Q: What does HSE03 give for 1T-TiTe2 (P-3m1)?
A: The theoretical bandgap is 0.00 eV.
In the lab, it shows a band gap of 0 eV (metallic, no gap).

Q: What does r²SCAN+D4 give for C<sub>8</sub>H<sub>26</sub>Al<sub>2</sub>N<sub>4</sub> (P-1, #2) (1.5 GPa)?
A: The directionally averaged hole effective mass (harmonic mean) is 3.006 m_0.

Q: What does PBEsol give for orthorhombic zinc germanium nitride (Pna2<sub>1</sub>, #33)?
A: The volume per atom is 11.3 Å³/atom.
In the lab, it shows a volume of 11.40 Å³/atom (diffraction).

Task: estimate the PBEsol result for Ga<sub>2</sub>Cu<sub>4</sub>N (I4<sub>1</sub>/amd, #141).
Answer: volume per atom 12.5 Å³/atom